1. monoclinic Fe-Ir-Cd compound Fe₃IrCd (C2/m, monoclinic): r2SCAN meta-GGA calculated electronic band gap 0.00 eV
2. trigonal K₄SeSCO₃ (P3m1, trigonal): r2SCAN meta-GGA calculated electronic band gap 2.26 eV
3. tetragonal ThAgNTe (P4/nmm, tetragonal): HSE06 hybrid DFT calculated electronic band gap 2.00 eV
4. AlPO4 (P-4n2): r2SCAN+rVV10 calculated electronic band gap 6.37 eV [experiment: AlPO4 (phase not stated): optical gap = 8.1 eV]
5. monoclinic cobalt phosphide (CoP₂) (P2₁/c, monoclinic): r2SCAN meta-GGA calculated electronic band gap 0.56 eV [experiment: band gap = 0.34 eV (powder, temperature dependence of resistivity)]
6. cubic Li-Mn-Al compound LiMnAl₂ (Fm3̄m, cubic): r2SCAN meta-GGA calculated electronic band gap 0.00 eV
7. orthorhombic ZrCr₂GeS₆ (Fdd2, orthorhombic): HSE06 hybrid DFT calculated electronic band gap 1.02 eV
8. tetragonal Cr-Co-Ga compound Cr₃Co₇Ga₆ (P4̄m2, tetragonal): r2SCAN meta-GGA calculated electronic band gap 0.00 eV
9. cubic Zr-Au-Tl compound ZrAuTl (F4̄3m, cubic): HSE06 hybrid DFT calculated electronic band gap 0.53 eV
10. orthorhombic yttrium manganese telluride (Y₂Mn₂Te₅) (Immm, orthorhombic): r2SCAN+rVV10 calculated electronic band gap 0.70 eV
11. cubic cobalt rhodium telluride (CoRh₂Te₄) (Fd3̄m, cubic): HSE06 hybrid DFT calculated electronic band gap 0.45 eV
12. 1T-TiTe₂ (P3̄m1, trigonal): HSE06 hybrid DFT calculated electronic band gap 0.00 eV [experiment: band gap = 0 eV (metallic, no gap)]
13. orthorhombic PdSiS₃ (Pbam, orthorhombic), start: r²SCAN: GW (G₀W₀@r2SCAN) calculated electronic band gap 2.42 eV
14. monoclinic Li₂B₃O₄N (Pm, monoclinic): HSE06 hybrid DFT calculated electronic band gap 7.77 eV
15. RaAu2S2 (I41/amd): HSE06 hybrid DFT calculated electronic band gap 2.73 eV
16. SrMoSiO6 (P1): r2SCAN meta-GGA calculated electronic band gap 3.52 eV
17. orthorhombic TiY₂O₅: r2SCAN+rVV10 calculated electronic band gap 3.87 eV
18. Sr15Ti6Tc4O35 (Immm): HSE06 hybrid DFT calculated electronic band gap 2.39 eV
19. hexagonal MgCsCl₃: r2SCAN meta-GGA calculated electronic band gap 6.09 eV [experiment: band gap = 8.5 eV]
20. TaO2 (P21/c): HSE06 hybrid DFT calculated electronic band gap 0.91 eV [experiment: TaO2 (P42/mnm): band gap = 0.3 eV (film, spectroscopic ellipsometry)]
21. monoclinic bismuth cadmium bromide (BiCd₃Br₃) (Pm, monoclinic): r2SCAN+rVV10 calculated electronic band gap 0.88 eV
22. TlGaSe2 (I4/mcm): HSE06 hybrid DFT calculated electronic band gap 0.93 eV [experiment: TlGaSe2 (monoclinic, C2/c): band gap = 1.95 eV (indirect)]
23. orthorhombic barium yttrium nickel oxide (BaYNiO₄) (Pnma, orthorhombic): HSE06 hybrid DFT calculated electronic band gap 2.14 eV
24. triclinic SnSc₂SiSe₆ (P1̄, triclinic): r2SCAN+rVV10 calculated electronic band gap 1.51 eV
25. La2YCuO5 (P21/m): r2SCAN meta-GGA calculated electronic band gap 3.12 eV
26. monoclinic Hf₂O₃Se (P2₁/c, monoclinic): r2SCAN+rVV10 calculated electronic band gap 2.26 eV
27. C16TeS2 (P1), no spin: r2SCAN+rVV10 calculated electronic band gap 0.17 eV
28. tetragonal barium scandium indium telluride (BaScInTe₄) (I4̄, tetragonal): DD-r2SCANH with spin-orbit coupling calculated electronic band gap 1.98 eV
29. orthorhombic Mg₄BAsSe₄ (Cmc2₁, orthorhombic): r2SCAN+rVV10 calculated electronic band gap 0.00 eV
30. orthorhombic indium tin oxide (In₂SnO₂) (Pbcm, orthorhombic): r2SCAN+rVV10 calculated electronic band gap 0.73 eV
31. orthorhombic silver indium zirconium telluride (AgInZrTe₄) (Pnma, orthorhombic): r2SCAN+rVV10 calculated electronic band gap 0.60 eV
32. Ru3O4 (C2221): r2SCAN meta-GGA calculated electronic band gap 0.00 eV